Te2Se (R3m, no. 160), (0001) plane strained biaxially by -1.2%; HSE06+D3(BJ); calculated smallest direct gap: 1.018 eV
SICl (P1), on the lattice of SeICl; HSE06+D3; calculated smallest direct gap: 2.630 eV
BGa2As2Sb (P3m1, no. 156); PBEsol0; calculated smallest direct gap: 2.035 eV
ZnC4H4SeS3 (P1, no. 1); HSE06; calculated smallest direct gap: 2.988 eV
KLiZrF6 (P312, no. 149); r²SCAN+rVV10; calculated smallest direct gap: 7.872 eV
ordered In0.2Ga0.8P0.4As0.6 (R3m, no. 160), +2.4% (0001) biaxial strain, out-of-plane dimension fixed; PBEsol; calculated smallest direct gap: 0.287 eV
chalcopyrite AgFeSe2; HSE06; calculated smallest direct gap: 1.819 eV; largest spin moment on one atom: 3.797 μB
Ar (Pm-3n, no. 223), 6 GPa; GLLB-SC; calculated smallest direct gap: 14.00 eV; vs experiment: Ar (fcc, Fm-3m) at ambient pressure: band gap = 14.19 eV
ordered AlP0.5Sb0.5 (P3m1, no. 156); TM; calculated smallest direct gap: 0.488 eV
hexagonal GaS, [1-100]–[0001] shear strain: +2.4%; HSE06+D3; calculated smallest direct gap: 2.812 eV; energy relative to the unstrained cell: 0.222 meV/atom; shear stress: 0.132 GPa; vs experiment: unstrained GaS (P63/mmc): smallest direct gap = 2.83 eV (single crystal, 298 K, E0 reflection peak at zone centre, possibly excitonic, same for both polarizations)
ordered PbSe0.5Te0.5 (I-42d, no. 122); HSE06; calculated smallest direct gap: 1.005 eV; vs experiment: PbSe0.5Te0.5 (alloy, Fm-3m): band gap = 0.3 eV (300 K, optical gap)
MgLaNO (P4/mmm, no. 123); HSE06; calculated smallest direct gap: 1.621 eV
Ba2LaTaO6 (I4/m, no. 87); evGW0@r²SCAN; calculated smallest direct gap: 5.543 eV
MgGa2GeO6 (R3, no. 146), in the unit cell of MgGa2SnO6; r2SCAN; calculated smallest direct gap: 3.286 eV
CuYGeS4 (I-4); DD-RSH-CAM; calculated smallest direct gap: 2.299 eV
Cu2MgGeTe4 (I-42m, no. 121); MS2; calculated smallest direct gap: 0.330 eV